Calculations on Nb3Co2In3 (space group P-62m, No. 189) with BLYP yield a D(E) averaged from about 0.2 eV below to about 0.2 eV above E_F of 0.550 states/eV per atom, a spin polarization near E_F of -13.90 % and a largest local spin magnetic moment μ_spin of 0.792 μ_B.

Calculations on NiAu3 (space group P63/mmc, No. 194) with WC yield a D(E) averaged from about 0.2 eV below to about 0.2 eV above E_F of 0.636 states/eV per atom and a total energy with respect to the P4/mmm structure of 51.66 meV/atom.

With DFT-HSE06, we obtain for TiW3 (space group P2/m) a D(E) averaged from about 0.2 eV below to about 0.2 eV above E_F of 0.655 states/eV per atom and an average v_F of 4.726 10⁵ m/s.

Calculations on RuAgZnSn (space group F-43m, No. 216) with DFT-PBEsol yield a D(E) averaged from about 0.2 eV below to about 0.2 eV above E_F of 0.568 states/eV per atom, an average v_F of 5.838 10⁵ m/s and a Voigt-Reuss-Hill Poisson ratio ν_VRH of 0.432.

With HSEsol, we obtain for HfTi2Si6 (space group C222) a D(E) averaged from about 0.2 eV below to about 0.2 eV above E_F of 0.308 states/eV per atom.

Calculations on MoSi2-type Zr2Pd (space group I4/mmm) with r2SCAN+SOC yield a D(E) averaged from about 0.2 eV below to about 0.2 eV above E_F of 0.640 states/eV per atom and an average v_F of 4.504 10⁵ m/s.

Calculations on ordered Si0.5Ge0.25Sn0.25 (space group P3m1, No. 156) (at 1 GPa) with DFT-PBEsol yield a D(E) averaged from about 0.2 eV below to about 0.2 eV above E_F of 0.155 states/eV per atom and an average v_F of 3.931 10⁵ m/s.

With DFT-PBEsol, we obtain for BaMnGe (space group P4/nmm) (-3% biaxial strain in the (100) plane, other dimensions held) a D(E) averaged from about 0.2 eV below to about 0.2 eV above E_F of 0.895 states/eV per atom, a spin polarization near E_F of -36.62 %, a largest local spin magnetic moment μ_spin of 2.320 μ_B, a strain energy per atom of 9.919 meV/atom and an average in-plane normal stress (+ tensile, − compressive) of -1.950 GPa. In experiments on unstrained BaMnGe (P4/nmm), the ordered moment is 3.7 μB (for Mn, by neutron diffraction).

With r2SCAN-L, we obtain for Hf5Pd3 (space group P4/mmm) (on the lattice of Hf5Ni3) a D(E) averaged from about 0.2 eV below to about 0.2 eV above E_F of 0.733 states/eV per atom.

With SCAN+rVV10, we obtain for GaAl4N2As3 (space group R3m, No. 160) (+1.5% biaxial strain in the (0001) plane) a D(E) averaged from about 0.2 eV below to about 0.2 eV above E_F of 0.039 states/eV per atom, a strain energy per atom of 5.286 meV/atom and an average in-plane normal stress (+ tensile, − compressive) of 2.833 GPa.

Calculations on ordered Hf0.5Zr0.5In0.5Al0.5 (space group P4mm, No. 99) (on the lattice of HfTiInAl) with MS2 yield a D(E) averaged from about 0.2 eV below to about 0.2 eV above E_F of 0.651 states/eV per atom and an average v_F of 4.293 10⁵ m/s.

Calculations on HfZrCN (space group I41md, No. 109) with DFT-HSE06 yield a D(E) averaged from about 0.2 eV below to about 0.2 eV above E_F of 0.179 states/eV per atom.

Calculations on Ti2GaN (space group P63/mmc) (on the lattice of Ti2AlN) with DFT-PBEsol yield a D(E) averaged from about 0.2 eV below to about 0.2 eV above E_F of 0.408 states/eV per atom.

Calculations on PbGe4C (space group I-4m2, No. 119) (at 3 GPa) with HISS yield a D(E) averaged from about 0.2 eV below to about 0.2 eV above E_F of 0.119 states/eV per atom.

With DFT-r2SCAN, we obtain for Ni6GeSi2 (space group P-62m) a D(E) averaged from about 0.2 eV below to about 0.2 eV above E_F of 0.338 states/eV per atom.

With DFT-r2SCAN, we obtain for Zn5Pb (space group R32, No. 155) a D(E) averaged from about 0.2 eV below to about 0.2 eV above E_F of 0.233 states/eV per atom, a Voigt–Reuss–Hill shear modulus of 9.46 GPa, a VRH-averaged elastic modulus E of 26.94 GPa, an elastic stiffness constant C11 of 99.00 GPa, an elastic stiffness constant C12 of 67.16 GPa and an elastic stiffness constant C13 of 39.98 GPa.